Computed values

Vashishta (force field) predicts that zinc-blende InP (F-43m, cubic) ((001) in-plane biaxial strain of +2%, no out-of-plane cell relaxation) (remark: without LO-TO splitting) has a top zone-centre optical mode of 290 cm^-1. Experiment gives unstrained InP (zincblende, F-43m) a highest zone-centre phonon of 308.2 cm⁻¹ (4.2 K, quoted from earlier work).
DFT (r2SCAN) predicts that ScGe2SbTe5 (P3m1) (-0.75% biaxial strain in the (0001) plane) has an effective mass of electrons of 0.19 mₑ.
DFT-LDA gives monoclinic CdAlS2Cl (P2/m, monoclinic) (remark: without LO-TO splitting) a top zone-centre optical mode of 474 cm^-1.
GFN1-xTB (tight binding) predicts that rhombohedral Pb4HgSeTe4 (R3m, rhombohedral) has an elastic stiffness c44 of 83.88 GPa, a VRH Poisson's ratio of 0.302, a longitudinal sound velocity vl (polycrystalline) of 3.904 km/s, a vt (polycrystal) of 2.080 km/s and a Debye temperature from elastic wave velocities of 225.9 K.
GLLB-SC predicts that Sr3SiSe (P3m1) (at 4 GPa) has a directionally averaged hole effective mass (harmonic mean) of 0.798 mₑ.
Stillinger-Weber (force field) predicts that tetragonal CdHgSeTe (I-4m2, tetragonal) has a wavenumber of the lowest-lying optical phonon at the Brillouin zone centre (negative if imaginary) of 45.51 cm^-1.
DFT (PBE) gives orthorhombic HfSiO4 (Cmmm, orthorhombic) (under biaxial strain of +1.2% in the (100) plane) a lattice parameter a of 6.330 Å, a lattice constant b of 6.642 Å, a c-axis lattice parameter of 3.007 Å, a D_calc of 7.108 g/cm3, an average nearest-neighbor distance ⟨dNN⟩ of 1.867 Å and a shortest bond length from Si to its first coordination sphere of 1.774 Å. When unstrained HfSiO4 (tetragonal, I41/amd) is measured, the density is 7 g/cm³ (298 K).
DFT-LDA gives rhombohedral YScO3 (R32, rhombohedral) a theoretical lowest direct bandgap of 4.419 eV.
EAM (force field) gives tetragonal FeCoPd2 (I-4m2, tetragonal) a wavenumber of the lowest-lying optical phonon at the Brillouin zone centre (negative if imaginary) of 154.5 cm^-1.
GFN1-xTB (tight binding) gives orthorhombic Si2GeSn (Pmm2, orthorhombic) ((001) in-plane biaxial strain of -2.4%, no out-of-plane cell relaxation) a strain energy Es of 15.64 meV/atom and an average in-plane normal stress (+ tensile, − compressive) of -4.549 GPa.
DFT (r2SCAN) predicts that orthorhombic LiAlBr4 (Cmmm, orthorhombic) has an effective mass of electrons of 0.36 mₑ.
DFT-LDA predicts that Pb2ZrTiO6 (Pmm2) (+2% uniaxial strain along [001]) (remark: doubtful) has a directionally averaged hole effective mass (harmonic mean) of 0.540 mₑ.